Simulation summary

## K4CuAgSbBi (space group Cm), +1.5% uniaxial strain along [001], other dimensions held
ωB97X results
theoretical direct band gap: 5.571 eV

## SnTaVS6 (space group No. 162)
LDA results
remark: not the ground state; doubtful: it includes the strain energy of another functional's geometry
formation energy per atom: -0.80 eV/atom

## V6SnSb (space group No. 200)
SevenNet-0 (machine-learned potential) results
volume: 15.2 Å^3/atom

## Pt2CuZn (space group No. 65)
TM results
theoretical Eg: 0.00 eV

## Hg3SeTe2 (space group I-4m2), at 6 GPa
PBEsol results
volume: 29.6 Å^3/atom

## TaCo (space group No. 71)
HSE06 results
theoretical Eg: 0.00 eV

## TiRuRhAl (space group No. 216), +2.4% biaxial strain in the (110) plane, other dimensions held
r2SCAN results
average nearest-neighbor distance ⟨dNN⟩: 2.640 Å
shortest Ti–X distance (X in the first shell): 2.639 Å
distance from titanium to the furthest atom in its first coordination sphere: 2.686 Å

## La2NiS4 (space group No. 69)
PBEsol results
net magnetization: 0.00 Bohr magnetons per atom

## ordered K2Na0.25Li0.75As (space group No. 44)
r2SCAN results
CBM effective mass: 0.18 m₀

## Ag5Si (space group No. 189)
MACE-MPA-0 (machine-learned potential) results
formation energy per atom: 0.12 eV/atom

## W4S3Se5 (space group Pm), -1.6% biaxial strain in the (001) plane
rev-vdW-DF2 results
hole effective mass mh* harmonically averaged over directions: 0.919 m₀
total energy per atom referenced to zero strain: 8.231 meV/atom
half-trace of the in-plane stress tensor (compression negative): -4.212 GPa

## Ga4N3F3 (space group No. 8)
r2SCAN results
theoretical direct band gap: 1.192 eV

## TiTa3Co7Cu (space group No. 156)
PBEsol results
electronic density of states near the Fermi level (within about 0.4 eV): 1.340 states/eV per atom
spin polarisation of the electronic states near the Fermi level: -8.50 %
highest spin moment of any atom: 0.792 μB

## Ti3InN (space group Pm-3m)
HSE06 results
volume: 14.4 Å^3/atom

## Ni6Al5Pb (space group No. 65)
r2SCAN results
formation energy per atom: -0.43 eV/atom

## rock-salt gallium telluride, -0.5% uniaxial strain along [110]
LAK results
electronic density of states near the Fermi level (within about 0.2 eV): 0.418 states/eV per atom
mean Fermi speed: 10.89 10⁵ m/s
total energy per atom referenced to zero strain: 0.084 meV/atom
stress along the uniaxial loading direction (positive for tension): -0.377 GPa

## KS3 (space group No. 5)
PBEsol results
formation energy per atom: -0.52 eV/atom

## La8P3NS3 (space group No. 166), -1% biaxial strain in the (10-10) plane
PET-OMat-S (machine-learned potential) results
total energy per atom referenced to zero strain: 2.502 meV/atom
half-trace of the in-plane stress tensor (compression negative): -1.393 GPa

## ordered Cs0.4Na0.6Br (space group No. 12)
SCAN results
CBM effective mass: 0.37 m₀

## NdAlSi2 (space group No. 164), +0.8% biaxial strain in the (0001) plane
GAM results
net magnetization: 0.95 Bohr magnetons per atom

## Ru2Ir9Co (space group No. 123), at 1.5 GPa
SCAN+rVV10 results
electronic density of states near the Fermi level (within about 0.4 eV): 0.882 states/eV per atom
spin polarisation of the electronic states near the Fermi level: -1.60 %
highest spin moment of any atom: 2.021 μB

## C4H7I2NSe2 (space group No. 9)
HSE06 results
CBM effective mass: 4.82 m₀

## C2H6Zn (space group P21/c), at 4 GPa
HSE06+D3 results
a-axis length: 3.592 Å
lattice parameter b: 6.459 Å
c-axis length: 6.827 Å
D_calc: 2.276 g/cc
average nearest-neighbor distance ⟨dNN⟩: 1.183 Å
shortest Zn–X distance (X in the first shell): 1.928 Å
experiment: C2H6Zn (P21/c): a = 7.457 Å (single crystal, 150 K, single-crystal X-ray diffraction, on the paper's own axes)

## NbNi2Cu3Al2 (space group No. 156)
LDA (VWN) results
electronic density of states near the Fermi level (within about 0.2 eV): 0.512 states/eV per atom